First-principles data

- Pb4Se3S [Pm-3m]: optB88-vdW volume 29.8 Å³/atom
- AlB2As3 [P-3m1]: DFT-LDA density of states within about 0.4 eV of the Fermi level 0.337 states/eV per atom
- CdZn$_3$S$_3$Se [#8]: GGA-PBE calculated smallest direct gap 1.446 eV
- ZrMoSi$_2$ [#166]: DFT-LDA volume 16.6 Å³/atom
- HfPtS4 [P2/m]: PBE+D3(BJ) mean distance from the Hf site to its 6 nearest neighbours 2.533 Å
- NaNiSn$_3$O$_8$ [#8]: PBE+U magnetic moment 0.08 μB/atom
- Cd$_3$Se$_2$Te [#36], -2.4% uniaxial strain along [100]: HSE06@PBE calculated smallest direct gap 1.379 eV
- W$_2$O$_3$S$_3$ [#35]: GGA-PBE (remark: doubtful: it includes the strain energy of another functional's geometry) formation energy -1.13 eV/atom
- TiNb$_2$TaO$_8$ [#6]: SevenNet-l3i5 (machine-learned potential) (remark: without LO-TO splitting) highest zone-center phonon 612 cm-1
- PtSe2, sheet: PET-MAD-S 1.6 (machine-learned potential) (remark: without LO-TO splitting) highest zone-center phonon 221 cm-1
- 2H-SiGe: RPBE calculated smallest direct gap 0.437 eV
- TaAs [I41md], +3% biaxial strain in the (110) plane: GGA-PBEsol lattice constant a 3.464 Å, lattice constant c 11.95 Å, density 11.86 g/cm³, mean distance to the nearest neighbour 2.597 Å, shortest distance from As to its first shell of neighbours 2.597 Å, longest distance from As to its first shell of neighbours 2.692 Å [lab value: unstrained TaAs (tetragonal I4_1md, I41md): a = 3.438, c = 11.648 Å (300 K, synchrotron powder XRD)]
- AgCuSn [#107], at 4 GPa: GGA-PBE density of states within about 0.2 eV of the Fermi level 0.277 states/eV per atom, mean Fermi velocity 10.59 10⁵ m/s
- FeCoNi2B2 [Fmm2]: DFT-LDA density of states within about 0.2 eV of the Fermi level 1.064 states/eV per atom, spin polarisation near the Fermi level -28.08 %, largest spin moment on one atom 1.336 μB
- spinel Y$_2$CdS$_4$ [#227], at 0.5 GPa: r²SCAN electron effective mass 0.26 m_e
- cubic diamond (carbon): DFT-LDA volume 5.5 Å³/atom [lab value: volume = 5.67 Å³/atom (293 K, diffraction)]